compound, symmetry, case, theory, remark, result, measured
NbRh, P21/m, "(010) surface, 11.4 Å film", DFT-LDA, -, E_vac − EF 4.81 eV, -
TaWMo3, Cm, -, EAM (force field), -, arithmetic mean of the Voigt and Reuss shear moduli 117.0 GPa; Hill-averaged Young's modulus 306.2 GPa; Poisson's ratio (Hill) 0.308; longitudinal sound speed in the polycrystalline material 5.598 km s⁻¹; polycrystalline shear wave velocity 2.950 km s⁻¹; Debye temperature from elastic constants 388.8 K, -
Sr2HgGe, Fm-3m, -, B1WC, -, theoretical widest band gap in the vicinity of the Fermi level 0.358 eV; theoretical energy gap between occupied and unoccupied states 0.358 eV, -
LuBiO4, P2/c, "(001) surface, 8.1 Å film", HISS, -, theoretical band-gap energy 3.19 eV, -
Hf3ZrBi2P2, No. 156, "Ta on the Zr site, on 1 of 4 sublattice sites", PET-MAD-S 1.6 (machine-learned potential), -, energy of substitution 1.94 eV, -
IrCo2Pt, P4/nmm, "(100) surface, 7.4 Å film", r2SCAN meta-GGA, -, density of electronic states g(E) within roughly 0.2 eV on either side of the Fermi level 0.981 states/eV per atom; spin polarization near the Fermi level -40.62 %; largest local magnetic moment (spin contribution) 2.154 μ_B, -
Na2InBiI6, R3, "neutral In-on-Na antisite (site 1 of 2), 40-atom cell", DFT-LDA, -, theoretical widest band gap in the vicinity of the Fermi level 1.435 eV; theoretical energy gap between occupied and unoccupied states 1.435 eV, -
Zr3GaO, No. 63, "(100) surface, film thickness 6.9 Å", HISS, -, theoretical band-gap energy 0.00 eV, -
Y6Si2PTe3, No. 12, "neutral Te vacancy (site 2 of 2), 36-atom host supercell", SG4, -, density of electronic states g(E) within roughly 0.4 eV on either side of the Fermi level 0.334 states/eV per atom, -
Mo2Ir5Pt, No. 38, "neutral Pt-on-Ir antisite (site 3 of 3), 32-atom supercell, elemental reference states", r2SCAN+SOC, -, ΔEf 0.27 eV, -
Zr6CO2, No. 162, "(10-10) surface, film thickness 9.7 Å", r2SCAN+rVV10, -, E_vac − EF 3.17 eV, -
Cu2HgSnS4, I-42m, "Co substituting for Hg, 1 in 4", HISS, -, theoretical widest band gap in the vicinity of the Fermi level 1.544 eV; theoretical energy gap between occupied and unoccupied states 1.544 eV; total spin moment ms of the cell 3 μ_B; largest local magnetic moment (spin contribution) 2.651 μ_B, "undoped Cu2HgSnS4 (I-42m): band gap 0.83 eV (powder, UV/Vis/NIR diffuse reflectance)"
La2Y2Sb3Bi, No. 139, -, DFT (PBEsol), -, atomic volume 31.6 Å3/atom, -
TiNb2TaC4, P4/mmm, -, MACE-MPA-0 (machine-learned potential), -, formation energy from the elements -0.68 eV atom⁻¹, -
La4SnPbGe4, P4/m, -, PET-MAD-S 1.6 (machine-learned potential), -, polycrystalline shear wave velocity 1.985 km s⁻¹; Debye temperature from elastic constants 220.2 K, -
Rb2Co2NiS4, No. 69, -, HSE06 hybrid DFT, doubtful, mh* (harmonic average over directions) 2.993 m_0, -
La6IrSn2, No. 189, "(10-10) surface, film thickness 22.0 Å", r2SCAN meta-GGA, -, density of electronic states g(E) within roughly 0.2 eV on either side of the Fermi level 0.990 states/eV per atom, -
Sc4C2Bi, No. 166, -, PET-MAD-S 1.6 (machine-learned potential), -, formation energy from the elements -0.69 eV atom⁻¹, -
Ti7Mn2, No. 12, "(001) surface, film thickness 17.9 Å", DFT-LDA, doubtful: it includes the strain energy of another functional's geometry, γ_surf 2.04 J/m^2, -
Ta2AuAl, No. 71, -, HISS, -, density of electronic states g(E) within roughly 0.4 eV on either side of the Fermi level 0.408 states/eV per atom, -
MgTiFe4, No. 216, "neutral Ti-on-Mg antisite, 24-atom supercell, elemental reference states", r2SCAN meta-GGA, doubtful, ΔEf -1.48 eV, -
BeCu2SnTe4, I-4, "Ag substituting for Cu (site 1 of 2), 1 in 8", r2SCAN meta-GGA, -, theoretical widest band gap in the vicinity of the Fermi level 0.288 eV; theoretical energy gap between occupied and unoccupied states 0.264 eV, -
Ba2ThS6, No. 137, "(100) surface, film thickness 5.5 Å", HSE06 hybrid DFT, -, conduction band minimum below the vacuum level 2.19 eV, -
Cu4Si2Se5S, No. 8, -, DFT-LDA, doubtful: it includes the strain energy of another functional's geometry, mixing energy relative to Cu2SiS3 and Cu2SiSe3 in the Cmc21 structure 7.641 meV atom⁻¹, -